Crystal	Symmetry	Case	Method	Volume per atom [A^3/atom]	observed
triclinic C6H14N4O4S2	No. 2	at 2 gigapascals	HSE06+D3	9.0	C6H14N4O4S2 (P-1) at ambient pressure: volume 10.37 Å³/atom (100 K, diffraction)
tetragonal Fe3MnS4	No. 111	-	r²SCAN	19.6	-
tetragonal Cd3MgTe4	No. 121	(110) in-plane biaxial strain of +0.75%	PET-OMat-S (machine-learned potential)	36.2	-
tetragonal Mo5Ti3	No. 123	(110) in-plane biaxial strain of -1.2%	r²SCAN+SOC	15.5	-
trigonal WVS2Se2	No. 164	-	r²SCAN+D3(BJ)-ATM	19.2	-
antifluorite Mg2Ge	Fm-3m	-1% biaxial strain in the (111) plane	optB88-vdW	21.7	-
orthorhombic ZrBi2Cu2O4SeS	No. 63	-	MACE-MPA-0 (machine-learned potential)	15.1	-
Te3Se4	C2/m	at 6 GPa	vdW-DF3-opt2	23.5	-
tetragonal Ga2NbHf2	No. 127	-	PET-OMat-S (machine-learned potential)	18.6	-
monoclinic WCuO3F2	No. 11	-	GGA-PBEsol	12.7	-
orthorhombic CuBiBaS2Se	No. 63	-	r²SCAN	25.5	-
rhombohedral MoRaF6	No. 166	(11-20) in-plane biaxial strain of -2%	GGA-PBEsol	15.1	-
rhombohedral Al2Au2Cd2Sr	No. 166	-	PET-OMat-S (machine-learned potential)	23.1	-
rhombohedral CuCePO	No. 166	-	MACE-MPA-0 (machine-learned potential)	16.4	-
orthorhombic Ni3CuAg6Ru6	No. 42	-	GGA-PBEsol	13.9	-
In2AlBN4	R3m	-	GGA-PBEsol	11.7	-